First-principles data

(001) lithium tungsten oxide-IV surface (C2/c), 12.5 Å slab
functional: sX-LDA
IP: 8.60 eV

BaPt2GeBi (P21/m)
functional: DFT (PBEsol)
formation enthalpy: -0.70 eV atom⁻¹

Au2Cu2Al3InTe8 (C2)
functional: r2SCAN meta-GGA
calculated E_gap: 0.90 eV

Y10CdAg (I4/mmm)
functional: HSE06 hybrid DFT
calculated E_gap: 0.00 eV

Cu2RhZn5 (C2/m), neutral missing zinc atom (next to 4 Cu, 2 Rh and 6 Zn), 32-atom cell, chemical potentials of the pure elements
functional: PET-OMAD-S (machine-learned potential)
formation enthalpy: 1.21 eV

AgCuSb (P4/nmm)
functional: DFT (PBEsol)
electronic DOS in a window of about ±0.2 eV centered on the Fermi energy: 0.323 states/eV per atom
VRH shear modulus G: 22.05 GPa
Young's modulus (Voigt–Reuss–Hill average): 61.42 GPa
C11: 130.6 GPa
C12: 66.61 GPa
C13: 77.04 GPa

CdIn7Se8 (P-6m2), pair in the close arrangement
functional: HSE06+D3(BJ)
calculated widest gap in the density of states around EF: 1.123 eV
calculated energy gap between occupied and unoccupied states: 1.123 eV

ScAu3 (Pmmn), (100) surface, 7.2 Å film
functional: DFT (PBEsol)
work function φ: 4.53 eV

O2S3Sb2Sr2 (C2/m)
functional: SOGGA11
calculated E_gap: 1.04 eV
experiment: O2S3Sb2Sr2 (P21/c): band gap = 2.44 eV (powder, diffuse reflectance)

(10-10) AgAlLa4Zn2 surface (R-3m), 6.1 Å slab
functional: DFT (PBEsol)
calculated E_gap: 0.00 eV

ClLuO4W (P-1), neutral missing oxygen atom (site 1 of 4), supercell of 28 atoms
functional: DFT (PBEsol)
largest displacement magnitude among host-lattice atoms: 0.660 Å

indium monobismuthide (P4/nmm), silicon-on-bismuth substitution, Si doping level: 25%
functional: HSE06 hybrid DFT
electronic DOS in a window of about ±0.4 eV centered on the Fermi energy: 0.323 states/eV per atom